Crystal, Symmetry, Case, measured, Functional, Remark, Result
PtHfS₂Se₂, "P2/m, monoclinic", -, -, MACE-MPA-0+D3(BJ) (machine-learned potential), -, Hill-averaged shear modulus GH 21.19 GPa; E_Hill 53.95 GPa; Poisson's ratio (Voigt–Reuss–Hill average) 0.273
NbTiHf₂O₈, "P1, triclinic", -, -, SevenNet-0 (machine-learned potential), -, Hill-averaged shear modulus GH 74.59 GPa; E_Hill 192.6 GPa; Poisson's ratio (Voigt–Reuss–Hill average) 0.291; polycrystalline longitudinal elastic wave velocity vl 5.708 km s⁻¹; transverse acoustic velocity vT in polycrystalline form 3.099 km s⁻¹; Debye temperature derived from elastic moduli 460.8 K
RuNiCu2, R3m, -, -, MACE-MPA-0 (machine-learned potential), -, Hill-averaged shear modulus GH 72.65 GPa; E_Hill 191.6 GPa; C11 297.0 GPa; C12 134.2 GPa; C13 107.0 GPa; C33 297.8 GPa
ordered AlSe₀.₅S₀.₅, "P6̄m2, hexagonal", -, -, PET-OMAD-S+D3(BJ) (machine-learned potential), -, Hill-averaged shear modulus GH 23.04 GPa; E_Hill 57.60 GPa; C11 100.6 GPa; C12 31.80 GPa; C13 13.34 GPa; C33 52.09 GPa
ordered Ga₀.₅Al₀.₅Bi, "P4̄m2, tetragonal", -, -, optB88-vdW, doubtful, Hill-averaged shear modulus GH 18.30 GPa; E_Hill 47.02 GPa; C11 65.31 GPa; C12 16.24 GPa; C13 27.98 GPa; C33 52.81 GPa
gallium(III) arsenide, "P6₃mc, hexagonal", lattice fixed to that of InAs, unstrained GaAs (F-43m): Young's modulus 119 GPa (single crystal); unstrained GaAs (phase not stated): shear modulus 46.6 GPa (isotropic average), PET-OMAD-S (machine-learned potential), -, Hill-averaged shear modulus GH 27.77 GPa; E_Hill 57.10 GPa; C11 58.62 GPa; C12 3.57 GPa; C13 -1.60 GPa; C33 63.45 GPa
Zn₃BeMg₂Te₆, "P3m1, trigonal", -, -, PET-MAD-S 1.6 (machine-learned potential), -, Hill-averaged shear modulus GH 20.25 GPa; E_Hill 52.50 GPa; C11 73.51 GPa; C12 27.45 GPa; C13 24.53 GPa; C33 87.00 GPa
open-framework Si (Si24), Cmcm, -, "Si (Fd-3m): shear modulus 66.2 GPa, Young's modulus 165 GPa, Poisson's ratio 0.23 (polycrystal), Vickers hardness 12 GPa, longitudinal speed of sound 8.43 km/s (approximate, anisotropic)", r²SCAN, -, Hill-averaged shear modulus GH 52.84 GPa; E_Hill 131.3 GPa; Poisson's ratio (Voigt–Reuss–Hill average) 0.242; Vickers hardness predicted by an empirical model 7.980 GPa; polycrystalline longitudinal elastic wave velocity vl 8.494 km s⁻¹
ordered InTe₀.₅Se₀.₂₅S₀.₂₅, "P3m1, trigonal", "P3m1 ordering, 12% unlike pairs", -, PET-OMAD-S+D3(BJ) (machine-learned potential), -, Hill-averaged shear modulus GH 14.05 GPa; E_Hill 36.93 GPa; C11 58.62 GPa; C12 24.23 GPa; C13 20.62 GPa; C33 51.25 GPa
PbHfSr₂O₆, "P4/mmm, tetragonal", -, -, MACE-MPA-0 (machine-learned potential), -, Hill-averaged shear modulus GH 76.71 GPa; E_Hill 194.0 GPa; C11 235.2 GPa; C12 102.9 GPa; C13 70.56 GPa; C33 276.5 GPa
La2Sc2InN5, C2/m, -, -, PET-OMat-S (machine-learned potential), -, Hill-averaged shear modulus GH 70.26 GPa; E_Hill 178.7 GPa
TaScSr₂O₆, "P4/mmm, tetragonal", -, -, SevenNet-0 (machine-learned potential), -, Hill-averaged shear modulus GH 82.39 GPa; E_Hill 208.8 GPa; C11 312.4 GPa; C12 78.14 GPa; C13 74.68 GPa; C33 269.0 GPa